Computed values

Calculations on Mo4SSe4Te3 (P3m1) (+1% (0001) biaxial strain) with PBE+D3(BJ) yield a volume of 21.3 Å³ per atom.
With EAM (force field), we obtain for B2 NiAl (Pm-3m) a volume of 13.3 Å³ per atom. In the lab, NiAl (Pm-3m) shows a volume of 11.96 Å³/atom (diffraction).
With GGA-PBEsol, we obtain for NbW6 (Fmmm) (-1% uniaxial strain along [100]) a volume of 15.8 Å³ per atom.
Calculations on AlAsInP (R3m) (+1.6% (11-20) biaxial strain) with LDA yield a volume of 24.1 Å³ per atom.
With GGA-PBE, we obtain for beta′-AgZn a volume of 16.3 Å³ per atom. As measured, it has a volume of 15.72 Å³/atom (diffraction).
With SevenNet-0 (machine-learned potential), we obtain for CGeSi2 (Pm) (under 3 GPa) (remark: doubtful: it relaxed to a cell whose proportions differ from the given one's by over 8%) a volume of 15.0 Å³ per atom.
Calculations on C4NbTiW2 (Pmm2) with MACE-MPA-0 (machine-learned potential) yield a volume of 10.7 Å³ per atom.
With r²SCAN, we obtain for FePd (R-3m) a volume of 13.8 Å³ per atom.
With PBE+D3, we obtain for Cl2Mg (P42/mnm) (-2% (001) biaxial strain) a volume of 22.0 Å³ per atom. Experimentally, unstrained Cl2Mg (P-3m1) has a volume of 22.68 Å³/atom (diffraction).
Calculations on SnSi7 (P-43m) (-1% biaxial strain in the (001) plane) with AM05 yield a volume of 21.4 Å³ per atom.
Calculations on Sc2InN3 (I4/mmm) with PET-MAD-S 1.6 (machine-learned potential) yield a volume of 11.8 Å³ per atom.
With PET-OMAD-S (machine-learned potential), we obtain for Cu2InSe4Tl (I-4) (under uniaxial strain of +2.4% in the [001] direction) a volume of 24.7 Å³ per atom.
With PET-OMat-S (machine-learned potential), we obtain for ordered VW0.5Mo0.5 (Fm-3m) a volume of 14.6 Å³ per atom.
Calculations on CdSSe3Zn3 (R3m) (under uniaxial strain of +2% in the [1-100] direction) with LDA yield a volume of 22.4 Å³ per atom.
Calculations on TiV2W (Fm-3m) with GGA-PBEsol yield a volume of 14.3 Å³ per atom.
With LDA, we obtain for beta-BiI (C2/m) (+3.6% biaxial strain in the (100) plane) a volume of 39.7 Å³ per atom. In the lab, unstrained BiI (C2/m) shows a volume of 39.78 Å³/atom (diffraction).
Calculations on 1T-TiTe2 (P-3m1) with optB88-vdW yield a volume of 28.2 Å³ per atom. Experiment gives TiTe2 (P-3m1) a volume of 26.76 Å³/atom (diffraction).
With GGA-PBEsol, we obtain for CoNi3 (R-3m) (under uniaxial strain of -0.5% in the [0001] direction) a volume of 10.3 Å³ per atom.
Calculations on ordered InSb0.25As0.75 (P-43m) (+3% (001) biaxial strain) with GGA-PBEsol yield a volume of 30.3 Å³ per atom.
Calculations on ordered Ga1.5Al0.5O3 (Cm) (under uniaxial strain of -1% in the [010] direction) with GFN1-xTB (tight binding) yield a volume of 11.0 Å³ per atom.
With PBE+U, we obtain for BiCrO5Ti (C2/m) a volume of 15.2 Å³ per atom.
With SevenNet-0+D3(BJ) (machine-learned potential), we obtain for HfO8Sn3 (C222) a volume of 14.0 Å³ per atom.
Calculations on cubic BaF2 (Fm-3m) with BLYP yield a volume of 21.2 Å³ per atom. When BaF2 (Fm-3m) is measured, the volume is 19.86 Å³/atom (diffraction).
Calculations on W7Mo (C2/m) with GGA-PBE yield a volume of 16.1 Å³ per atom.
Calculations on Ag5In3 (Pm) with GGA-PBEsol yield a volume of 18.9 Å³ per atom.
Calculations on MgHgTe10 (C2/m) (at 1 GPa) with GGA-PBEsol yield a volume of 30.4 Å³ per atom.
Calculations on ordered CdSe0.375Te0.625 (Pm) (Pm chemical order, 54% hetero-pairs) with MACE-MPA-0 (machine-learned potential) yield a volume of 34.2 Å³ per atom.
With GGA-PBEsol, we obtain for CN2Ti3 (Fmmm) a volume of 9.5 Å³ per atom.
Calculations on AsGaIn4Sb4 (R-3m) with LDA yield a volume of 25.1 Å³ per atom.
Calculations on O4PbTi (Cmmm) with GGA-PBEsol yield a volume of 12.1 Å³ per atom.
Calculations on Mo3WS8 (Pmm2) (-0.8% biaxial strain in the (010) plane) with CHGNet 0.3.0+D3(BJ) (machine-learned potential) yield a volume of 17.4 Å³ per atom.
Calculations on CuH2 (P42/mnm) with PET-MAD-S 1.6 (machine-learned potential) yield a volume of 7.1 Å³ per atom.